Calculated properties

Q: What does DFT-PBEsol give for Li2AgSn [Fm-3m]?
A: The calculated energy gap is 0.00 eV.

Q: What does LAK give for HfVMn [Imma] (under uniaxial strain of -2% in the [001] direction)?
A: The mean density of states in a window of roughly ±0.2 eV centred on EF is 0.553 states/eV per atom.

Q: What does DFT-r2SCAN give for body-centered cubic Sr?
A: The volume is 55.8 Å3/atom.
When Sr (Fm-3m) is measured, the volume is 56.32 Å³/atom (diffraction).

Task: estimate the DFT-PBE result for La2WTe6 [R-3] (at 1.5 GPa).
Answer: volume 30.3 Å3/atom

Task: estimate the DFT-PBEsol result for LaCuOSe [P4/nmm] (-2.4% biaxial strain in the (001) plane).
Answer: length of lattice vector a 3.920 Å, length of lattice vector c 8.892 Å, ρ_calc 7.228 g cm⁻³, mean nearest-neighbour distance 2.405 Å, shortest bond length from Cu to its first coordination sphere 2.473 Å and longest Cu–X distance (X = first-shell neighbor) 2.473 Å
In the lab, unstrained LaCuOSe (P4/nmm) shows a = 4.067, c = 8.801 Å.

Q: What does MACE-MPA-0 (machine-learned potential) give for TaNb3O8 [C2/m] (remark: without LO-TO splitting)?
A: The top zone-centre optical mode is 615 cm^-1.

Task: estimate the DFT-PBE result for Al2S3 [R-3c] (remark: without LO-TO splitting).
Answer: top zone-centre optical mode 394 cm^-1

Q: What does PET-OMat-S+D3(BJ) (machine-learned potential) give for ZrPtGe [F-43m]?
A: The min. optical phonon freq. at Γ (imag. as negative) is 177.5 cm^-1.

Q: What does DFT-HSE06 give for wurtzite CdS [P63mc] ((0001) in-plane biaxial strain of +1.5%)?
A: The calculated min. direct gap is 2.087 eV.
As measured, unstrained CdS (hexagonal, P63mc) has a band gap of 2.42 eV.

Q: What does DFT (LDA) give for Ga2PAs [P3m1]?
A: The volume is 20.9 Å3/atom.

Task: estimate the GFN1-xTB (tight binding) result for SiGe [Imm2] ((001) in-plane biaxial strain of -2%).
Answer: energy difference ΔE with respect to the unstrained lattice 9.178 meV per atom and average in-plane normal stress (+ tensile, − compressive) -3.186 GPa

Q: What does DFT-HSE06 give for a nanosheet of CrOBr?
A: The ionization potential is 6.95 eV.

Q: What does DFT (LDA) give for Bi2Se3 [Pnma] (-4.5% biaxial strain in the (010) plane, other dimensions held) (remark: doubtful)?
A: The reciprocal of the direction-averaged inverse hole effective mass is 0.640 mₑ.
Measurements on unstrained Bi2Se3 (R-3m) find a hole mass of 0.125 m_e.

Task: estimate the DFT-PBEsol result for TiW [Cmmm] (-3% uniaxial strain along [010]).
Answer: mean density of states in a window of roughly ±0.2 eV centred on EF 1.387 states/eV per atom, Fermi velocity averaged over the Fermi surface 4.068 10⁵ m/s, energy difference ΔE with respect to the unstrained lattice 10.88 meV per atom and uniaxial tensile stress (negative in compression) -7.363 GPa

Task: estimate the DFT-PBEsol result for YSc2AlN4 [Cm] ((100) in-plane biaxial strain of +1.5%).
Answer: volume 11.7 Å3/atom

Q: What does DFT-PBE give for Pb2HfSnO6 [P4/mmm]?
A: The ρ_calc is 9.433 g cm⁻³, the mean nearest-neighbour distance is 2.230 Å, the length of lattice vector a is 4.156 Å, the length of lattice vector c is 8.232 Å and the average of the 6 shortest interatomic distances from the Sn site is 2.064 Å.

Q: What does DFT-PBE give for NaFeAs [P4/nmm] (-3% biaxial strain parallel to (001), zero out-of-plane strain) (remark: doubtful)?
A: The mean density of states in a window of roughly ±0.2 eV centred on EF is 0.591 states/eV per atom.

Q: What does SevenNet-l3i5 (machine-learned potential) give for Mn3Ga [Pm] (+0.75% biaxial strain in the (001) plane) (remark: doubtful)?
A: The energy difference ΔE with respect to the unstrained lattice is 1.109 meV per atom and the average in-plane normal stress (+ tensile, − compressive) is 1.918 GPa.

Q: What does DFT-r2SCAN give for TiO2-II [Pbcn]?
A: The Hill shear modulus is 97.22 GPa, the VRH Young's modulus is 255.8 GPa, the polycrystalline Poisson's ratio ν (Hill average) is 0.316, the polycrystalline longitudinal sound velocity is 9.151 km/s and the polycrystalline shear wave velocity is 4.751 km/s.
Measurements on TiO2 (phase not stated) find a Young's modulus of 280 GPa (typical, dense ceramic). Measurements on TiO2 (rutile, P42/mnm) find a shear modulus of 112.4 GPa (298 K, isotropic average), a Poisson's ratio of 0.28, a longitudinal speed of sound of 9.21 km/s and a transverse speed of sound of 5400 m/s, or 5.4 km/s (average value).

Task: estimate the DFT-PBE result for AgCo2Sn [F-43m].
Answer: magnetic moment 0.71 μB/atom

Task: estimate the DFT (LDA) result for Ba2ScTaO6 [P4/mmm] (remark: doubtful).
Answer: reciprocal of the direction-averaged inverse hole effective mass 1.562 mₑ

Q: What does SevenNet-0 (machine-learned potential) give for Mn3Ir2Al3 [P-6m2]?
A: The Hill shear modulus is 41.96 GPa, the VRH Young's modulus is 114.7 GPa, the elastic stiffness constant C11 is 221.7 GPa, the elastic stiffness constant C12 is 144.4 GPa, the elastic stiffness constant C13 is 82.32 GPa and the elastic stiffness constant C33 is 228.6 GPa.

Task: estimate the DFT-r2SCAN result for bcc Sn [Im-3m].
Answer: mean density of states in a window of roughly ±0.4 eV centred on EF 0.556 states/eV per atom

Task: estimate the DFT-r2SCAN result for cubic SnTe.
Answer: Hill shear modulus 30.47 GPa, VRH Young's modulus 74.37 GPa, elastic stiffness constant C11 127.5 GPa, elastic stiffness constant C12 2.79 GPa, elastic stiffness constant C44 18.02 GPa and polycrystalline Poisson's ratio ν (Hill average) 0.221
Experiment gives SnTe (Fm-3m) a shear modulus of 20.8 GPa (isotropic average of measured elastic constants), a Young's modulus of 51.2 GPa (ultrasonic pulse echo), a C11 of 109.3 GPa (cubic, 293 K), a C12 of 2.1 GPa (cubic, 293 K), a C44 of 9.7 GPa (rock salt, 293 K) and a Poisson's ratio of 0.267 (isotropic average of measured elastic constants).